When D019 WCo₃ (-2% strain applied along the [0001] axis) is calculated with BEEF-vdW (remark: doubtful), the atomic volume is 11.5 A^3/atom. Measurements on unstrained WCo3 (P63/mmc) find a volume of 11.69 Å³/atom (diffraction). When MoCu (Pmmn) is calculated with r2SCAN, the heat of formation is 0.26 eV/atom. When BaRh₂Sb₂ (I4/mmm) is calculated with rVV10, the atomic volume is 25.8 A^3/atom. We ran HSE12s on WRuCu₂ (I-4m2) and found that its lowest ω_opt(Γ) (< 0 if imaginary) is 141.5 1/cm. We ran r2SCAN on Ti4CN3 (Pmmm) and found that its theoretical VBM–CBM gap is 0.00 eV. When Pb2SiO4 (I4/mmm) is calculated with LDA (VWN), the theoretical minimum vertical band gap is 1.931 eV. When La2Co4Ge3As (Amm2) is calculated with BLYP, the net spin moment is 0.27 μ_B/atom. We ran PBEsol on MgCdSn₂P₂As₂ (P1) (+3% strain applied along the [100] axis) (remark: without LO-TO splitting) and found that its ω_max(Γ) is 346 1/cm. When AgCu₂Al (I4/mmm) is calculated with r2SCAN+rVV10, the heat of formation is -0.07 eV/atom. We ran PET-OMat-S (machine-learned potential) on Li2CdGeSe4 (I-42m) and found that its heat of formation is -0.64 eV/atom. We ran LDA on Ge₂SSe₂Te (P3m1) and found that its D(E) averaged from about 0.2 eV below to about 0.2 eV above EF is 0.415 states/eV per atom. When InGa₂BP₄ (R3m) (under biaxial strain of -0.5% in the (0001) plane) is calculated with HISS, the atomic volume is 18.9 A^3/atom. When antiperovskite Mg₃NAs (Pm-3m) (at 5 GPa) is calculated with PBEsol (remark: without LO-TO splitting), the ω_max(Γ) is 606 1/cm. We ran PBEsol on BiMoN₃ (Pmc2₁) and found that its lowest ω_opt(Γ) (< 0 if imaginary) is 41.80 1/cm. When K2V2Br5Cl (Amm2) is calculated with HSE06 (remark: not the ground state), the heat of formation is -1.76 eV/atom. We ran LDA on rock-salt NaBr (Fm-3m) (-2% strain applied along the [110] axis) and found that its conduction-band effective mass is 0.29 m0. We ran r2SCAN on CaLaNi₂Si₄ (Amm2) (at 6 GPa) and found that its maximum distance from Si to its first-shell neighbors is 2.382 angstrom and its volumetric change is -4.947 %. We ran PBEsol on CaB₂GeO₆ (R-3) and found that its atomic volume is 10.0 A^3/atom. We ran r2SCAN+rVV10 on W2TiSi2C5 (R3m) (+2% uniaxial strain along [0001]) and found that its D(E) averaged from about 0.2 eV below to about 0.2 eV above EF is 0.328 states/eV per atom, its strain energy per atom is 5.124 meV per atom and its uniaxial stress (+ tensile, − compressive) is 7.096 GPa. When Cs2NaCdF6 (Fm-3m) (+2.4% biaxial strain in the (001) plane) is calculated with MS1, the atomic volume is 19.0 A^3/atom. We ran BEEF-vdW on La₂Pd₂Sn (Immm) and found that its atomic volume is 25.2 A^3/atom. We ran SevenNet-0 (machine-learned potential) on ordered CdS₀.₂₅Se₀.₇₅ (Pmmm) (remark: without LO-TO splitting) and found that its ω_max(Γ) is 205 1/cm. When Rb₂MgCdF₆ (Fm-3m) (under biaxial strain of +0.75% in the (001) plane) is calculated with HSE06+BSE, the lowest direct exciton binding energy is 1.661 eV, the energy of the first bright exciton is 6.145 eV and the n(589 nm) with excitonic effects is 1.555. When ZrAgGa₂ (P4/mmm) is calculated with vdW-DF-cx, the D(E) averaged from about 0.2 eV below to about 0.2 eV above EF is 0.361 states/eV per atom and the mean carrier speed at the Fermi energy is 6.199 10⁵ m/s.